Simulation summary

At the HSE (33% exact exchange) level, SnS, doped with 10^19.05 cm⁻³ Na, grown at 350 °C with anion share 1 shows an acceptor ionization energy of 0.00140 eV.
At the RPBE level, the Ni3RhSb8 (110) surface in P2/m shows an E_ads(C) from RPBE of 4.22 eV, a ΔE_ads(CH3) at the RPBE level of 0.76 eV and an E_ads(C) − E_ads(CH3) (RPBE) of 3.47 eV.
According to r²SCAN, K2Na5O2Br2Cl in I4/mmm has a calculated density of 2.64 g cm⁻³ and an E_coh of 3.06 eV per atom.
At the r2SCAN+rVV10 level, the Hf2TiRe (110) surface in Fm-3m shows a γ_surf of 2.4 J m⁻².
At the DFT code (LDA, rigid bands) level, the F/Ge2/H stack (2.5% compressive strain, 1.5e13 electrons/cm²) shows a Stark shift ΔEg of 22 meV.
At the r²SCAN level, ZrO2: monoclinic ZrO2 with 2 Cl and 1 F added, and 2 O removed, in charge state +1, structure 07a1d5 shows a relative energy (starting structure = 0) of -2.25 eV.
At the r²SCAN level, Pt4PbP6 in C2/c shows a magnetization M of 0.0 μ_B/atom.
At the PBE phonon scattering with HSE06-matched bands in an energy-diffusion equation level, InP with a dopant density of 1 × 10¹⁶ cm⁻³ over a thickness of 0.5 µm shows an electron drift velocity under breakdown conditions of 0.548 10⁷ cm/s.
At the r2SCAN+rVV10 level, Cs2Ag3TeBr3 in Pmm2 shows a magnetization M of 0.0 μ_B/atom.
At the DFT code (PBE-D3) level, ZIF (M = Be, 2-position = F, 4,5-positions = N) shows an elastic modulus under isotropic strain of 14.5 GPa, a static dielectric constant of 1.92 and a largest cavity diameter of 10.5 Å.
According to r²SCAN, Gd6N in P-31m has an enthalpy of formation of -0.5 eV per atom.
At the r²SCAN level, Al solute in (001)-oriented Si in contact with Br at Δμ = −0.7 eV shows an excess surface free energy per unit area of 1.05 J m⁻², a surface stress (mean) of 0.0473 N/m, a separation from the nearest phase boundary of 0.36 eV and a segregation energy E_seg of -0.822 eV.
At the r2SCAN+rVV10 level, Cs2CuNbTe4 in C2 shows a calculated density of 4.99 g cm⁻³, an energy above the convex hull of competing phases of 2 meV/atom and an E_coh of 3.63 eV per atom.
According to RPBE, the CaCu2 (011) surface in Imma has a DFT-RPBE NH3 dissociation barrier starting from the gas-phase molecule of 0.63 eV, an activation barrier Ea for NH3(ads) dissociation calculated with the RPBE functional of 1.17 eV, a NH3 dissociation TS energy (RPBE) of 0.63 eV, a RPBE E_ads(NH3, molecular) of -0.55 eV and a RPBE energy of NH3 fragments coadsorbed on neighboring sites of -0.66 eV.
At the r2SCAN+rVV10 level, ZnBeTe2 in Pmn21 shows a calculated density of 5.45 g cm⁻³, an energy above the convex hull of competing phases of 13 meV/atom and an E_coh of 3.13 eV per atom.
At the the study of a defect (r2SCAN, against HSE06's band edges) level, interstitial H in spinel Y2ZnS4 shows a defect formation enthalpy at mid-gap EF under the growth conditions most favourable to the defect of 0.72 eV.
At the r²SCAN level, RbNaAl2GeSi in P4/nmm shows an enthalpy of formation of -0.2 eV per atom.
According to r2SCAN+rVV10, the half-Heusler ThNiSn (210) surface (non-spin-polarized) (remark: may be polar) has a γ_surf of 1.7 J m⁻².
At the VASP (PBEsol, Makov-Payne) level, three-coordinate fluorine with a neighboring tin atom in HfO2 at a relative chemical potential Δμ(O) of −2 eV shows a first-electron trap depth of 0.872 eV, a lattice relaxation energy for the first electron of 1.07 eV, an optical trap depth of the first electron of 1.94 eV, an effective correlation energy U of -0.254 eV and an EB of 0.0368 eV.
At the r²SCAN level, TmPdGe in Imm2 shows a volume of 19 Å3/atom.
According to r2SCAN+rVV10, Zr7Te5 in C2/m has a magnetization M of 0.0 μ_B/atom.
According to evGW0, Li3Mg2SbTe2 in I-4m2 has a calculated band gap Eg of 3.3 eV.
According to our DFT code (LDA), Tl in the Cu matrix at −0.8 GPa and a temperature of 100 °C (remark: positive pressure is hydrostatic tension) has an impurity–vacancy binding energy of 0.486 eV, an energy barrier for exchange of 0.318 eV, an impurity relaxation volume of 11.8 Å3 and a log base 10 of the solute diffusivity in square centimeters per second of -25.97.
According to PBEsol rigid separation, the SiO2(0.5 nm)/HfO2(2.83 nm)/HfN structure whose capping plane includes 1 Al and whose O plane includes 2 C and 1 N atoms has a W_sep of 8.26 J m⁻².
According to r²SCAN, the ThIrSn (11-21) surface in P-62m (remark: on the ThIr side of (11−21), nearest to Ir and Th) has an adsorption energy ΔE_ads of CH4 dissociated into neighboring fragments, calculated with r2SCAN of 0.06 eV.
According to r²SCAN, SmPaO4 in I41/amd has an enthalpy of formation of -4.0 eV per atom.
At the optB86b-vdW level, kyawthuite (bismuth antimonate) in C2/c shows a magnetization M of 0.0 μ_B/atom.
At the DFT code (r2SCAN) level, InSe with Cd impurities at 10^15 cm⁻³, grown at 325 °C under conditions corresponding to 0.6 on a scale from anion-poor (0) to anion-rich (1) shows a log₁₀ of the free-hole density nh in cm⁻³ of 15.00, a log₁₀ of the concentration of compensating charges in cm⁻³ of 12.72, a log10 of the solubility limit in cm⁻³ of 16.39 and a chemical potential excess over saturation of -0.193 eV.
At the TASK level, vacancy-ordered double perovskite potassium hexachlorotitanate(IV) shows a calculated direct–fundamental bandgap difference (TASK) of 0.01 eV.
At the HSE06 level, alpha-cristobalite silicon(IV) oxide shows a calculated min. direct gap of 7.63 eV. When SiO2 (P42/mnm) is measured, the optical gap is 8.75 eV (single crystal, 290 K, optical absorption threshold).
According to r²SCAN, KCuSc2S4 in P21/m has a calculated density of 3.22 g cm⁻³ and an E_coh of 4.82 eV per atom.
According to r2SCAN+rVV10, the CrB-type vanadium monoboride (130) surface has a work function of 4.8 eV.